cubic Sc$_{2}$AgSn (space group F-43m, cubic), cell parameters taken from Li$_{2}$AgSn by DFT-PBE (remark: without LO-TO splitting) => highest Γ-point phonon frequency 230 1/cm
MgZnO2 (space group P3m1) by DFT-PBEsol (remark: without LO-TO splitting) => highest Γ-point phonon frequency 535 1/cm
CsCl-type RuSi (space group Pm-3m, cubic) by PET-OMAD-S (machine-learned potential) (remark: without LO-TO splitting) => highest Γ-point phonon frequency 241 1/cm
SnSi2Ge3 (space group Imm2) by DFT (LDA) (remark: without LO-TO splitting) => highest Γ-point phonon frequency 403 1/cm
tetragonal SnSi$_{4}$Ge$_{5}$ (space group I-4m2, tetragonal), -2.4% biaxial strain parallel to (001) by PET-OMat-S (machine-learned potential) (remark: without LO-TO splitting) => highest Γ-point phonon frequency 401 1/cm
CsAgO (space group I4/mmm), started as I4/m by DFT-PBEsol (remark: without LO-TO splitting) => highest Γ-point phonon frequency 503 1/cm
tetragonal B$_{4}$Sb$_{2}$AsP (space group P-42m, tetragonal) by PET-MAD-S 1.6 (machine-learned potential) (remark: without LO-TO splitting) => highest Γ-point phonon frequency 738 1/cm
2H-CuGaO2 (space group P63/mmc) by revPBE (remark: without LO-TO splitting) => highest Γ-point phonon frequency 704 1/cm; vs lab value: CuGaO2 (rhombohedral delafossite, R-3m): highest zone-centre phonon 729 cm⁻¹ (Raman spectroscopy)
NbFeSb (space group F-43m), +4.5% shear strain between [001] and [110] by DFT-PBEsol (remark: without LO-TO splitting) => highest Γ-point phonon frequency 284 1/cm
MoSTe, 2D slab, biaxial strain ε$_{∥}$ = +2% by Stillinger-Weber (force field) (remark: without LO-TO splitting) => highest Γ-point phonon frequency 481 1/cm
tetragonal Cs$_{2}$LiAlI$_{6}$ (space group P4/mmm, tetragonal) by PET-OMAD-S (machine-learned potential) (remark: without LO-TO splitting) => highest Γ-point phonon frequency 328 1/cm
monoclinic HfZrGe$_{2}$O$_{8}$ (space group Cm, monoclinic) by DFT-r2SCAN (remark: without LO-TO splitting) => highest Γ-point phonon frequency 893 1/cm
monoclinic Sn$_{2}$PbSi (space group P2$_{1}$/m, monoclinic) by DFT-r2SCAN (remark: without LO-TO splitting) => highest Γ-point phonon frequency 327 1/cm
hexagonal LiBiO$_{2}$ (space group P-6m2, hexagonal) by PBE+D3(BJ) (remark: without LO-TO splitting) => highest Γ-point phonon frequency 362 1/cm
hexagonal Ba$_{6}$AgIn (space group P-6m2, hexagonal) by MACE-MPA-0 (machine-learned potential) (remark: without LO-TO splitting) => highest Γ-point phonon frequency 86 1/cm
trigonal NaLi$_{5}$P$_{2}$ (space group P3m1, trigonal), +2% biaxial strain parallel to (0001) by DFT-PBEsol (remark: without LO-TO splitting) => highest Γ-point phonon frequency 450 1/cm
tetragonal Ta$_{2}$S$_{5}$ (space group I4/mmm, tetragonal) by PET-MAD-S 1.6 (machine-learned potential) (remark: without LO-TO splitting) => highest Γ-point phonon frequency 523 1/cm
tetragonal GaAlBi$_{2}$ (space group P-4m2, tetragonal) by PET-OMat-S+D3(BJ) (machine-learned potential) (remark: without LO-TO splitting) => highest Γ-point phonon frequency 296 1/cm
D022 NbAl3 (space group I4/mmm), +2.25% shear strain between [110] and [001] by DFT-PBEsol (remark: without LO-TO splitting) => highest Γ-point phonon frequency 360 1/cm
wurtzite BeS (space group P6$_{3}$mc, hexagonal), under an applied pressure of 20 GPa by DFT-PBE (remark: without LO-TO splitting) => highest Γ-point phonon frequency 720 1/cm
hexagonal TaNbC$_{2}$ (space group P-6m2, hexagonal) by DFT-PBE (remark: without LO-TO splitting) => highest Γ-point phonon frequency 678 1/cm
orthorhombic MgZnTe$_{2}$ (space group Pmc2$_{1}$, orthorhombic) by DFT-PBE (remark: without LO-TO splitting) => highest Γ-point phonon frequency 250 1/cm
InGaSeTe (space group R3m) by PBE+D3(BJ) (remark: without LO-TO splitting) => highest Γ-point phonon frequency 250 1/cm
tetragonal AuI (space group P4$_{2}$/ncm, tetragonal) by vdW-DF-C09 (remark: without LO-TO splitting) => highest Γ-point phonon frequency 209 1/cm